Computed values

| formula | space group | system | theory | remark | result | measured |
|---|---|---|---|---|---|---|
| O6V2Zn | Amm2, orthorhombic | - | B3PW91 | - | theoretical band-gap energy 3.6 eV | O6V2Zn (C2/m): band gap 2.09 eV (powder, diffuse reflectance) |
| Ca2In9La | I4/mmm, tetragonal | I4/mmm atomic arrangement with 56% mixed pairs | GGA-PBEsol | - | theoretical band-gap energy 0.0 eV | - |
| InNSn2 | R3m, rhombohedral | - | PET-OMAD-S (machine-learned potential) | - | lowest q = 0 optical phonon frequency ν_opt (minus sign if imaginary) -46.35 cm-1 | - |
| Co2O7V2 | C2/c, monoclinic | - | GGA-PBEsol | - | largest atomic spin magnetic moment 2.346 Bohr magnetons | - |
| Cu6Al | R-3 | - | PET-OMat-S (machine-learned potential) | - | average volume per atom 12 Å³ per atom | - |
| LaNa2O4Y | P2/m, monoclinic | - | optB88-vdW | doubtful: it includes the strain energy of another functional's geometry | E_form -3.0 eV per atom | - |
| MoRu4Al3 | Cmmm | Cmmm order with 42% unlike pairs | LDA | doubtful: it includes the strain energy of another functional's geometry | energy relative to the I4/mmm ordering -2.750 meV per atom | - |
| GaMgNi2 | Pm-3m, cubic | - | MACE-MPA-0 (machine-learned potential) | - | E_form -0.3 eV per atom | - |
| ordered RuSi1.5Ge0.5 | Pn-3m, cubic | - | r²SCAN | - | crystallographic density Dx 6.443 g/cm³; mean nearest-neighbour distance 2.468 Å; cell parameter a 5.699 Å; mean Ru-site bond distance (CN = 8) 2.468 Å | - |
| DySe2Tl | R-3m, rhombohedral | - | HSE06 | doubtful: the run may have ended in a false, metastable or unconverged electronic or spin state | theoretical band-gap energy 0.0 eV | - |
| O6SeY2 | I-42m, tetragonal | -1% equibiaxial strain in (110) | HSE06+BSE | - | binding energy of the first direct exciton 1.375 eV; RI at 589 nm (incl. excitons) 1.975 | - |
| Li7O6Ta | R3, rhombohedral | - | PET-OMat-S+D3(BJ) (machine-learned potential) | - | average volume per atom 9 Å³ per atom | - |
| BeNa2Se3SiTe | P1, triclinic | - | PET-MAD-S 1.6 (machine-learned potential) | - | lowest q = 0 optical phonon frequency ν_opt (minus sign if imaginary) 57.24 cm-1 | - |
| Hf4S5Se5Sn | P3m1, trigonal | - | r2SCAN+D3(BJ) | - | average volume per atom 24 Å³ per atom | - |
| Mg2RhAl3 | R-3m | - | PET-MAD-S 1.6 (machine-learned potential) | - | E_form -0.5 eV per atom | - |
| AgNaSiTe4Zn | I-4, tetragonal | - | HSE06 | - | theoretical minimum direct band gap 1.320 eV | - |